Calculated properties

Compound  Space group  Theory  Remark  Result  experiment
TmPO4  I41/amd  vdW-DF-cx  -  lattice constant a 6.808 Å; lattice constant c 5.960 Å  a = 6.83, c = 5.98 Å (xenotime, single crystal, single-crystal X-ray diffraction)
xenotime YbPO4  -  r2SCAN+rVV10  -  formation energy -3.1 eV/atom  formation enthalpy = -1937 kJ/mol (powder, 298 K, oxide-melt drop solution calorimetry)
EuSe2  I4/mcm  vdW-DF2  -  spin moment of Eu 6.76 μB  -
Gd4GaSbS9  Aea2  revPBE  -  lattice constant a 13.744 Å; lattice constant b 14.142 Å; lattice constant c 14.491 Å  a = 13.573, b = 13.896, c = 14.098 Å (293 K, diffraction, on the paper's own axes)
ZnAl2O4 spinel  Fd-3m  vdW-DF3-opt2  without LO-TO splitting  highest zone-center phonon 752 cm-1  highest zone-centre phonon = 758 cm⁻¹ (single crystal, Raman)
hexagonal Laves phase NbFe2  -  r2SCANh  -  formation energy 0.0 eV/atom  formation enthalpy = -11.1 kcal/mol, or -0.16 eV/atom (298 K)
wurtzite CdSe  P63mc  LAK  without LO-TO splitting  highest zone-center phonon 180 cm-1  -
Cs2CdGe3Se8  P212121  r2SCAN  -  lattice constant a 7.801 Å; lattice constant b 13.185 Å; lattice constant c 17.975 Å  a = 7.705, b = 12.682, c = 17.821 Å (293 K, diffraction, on the paper's own axes)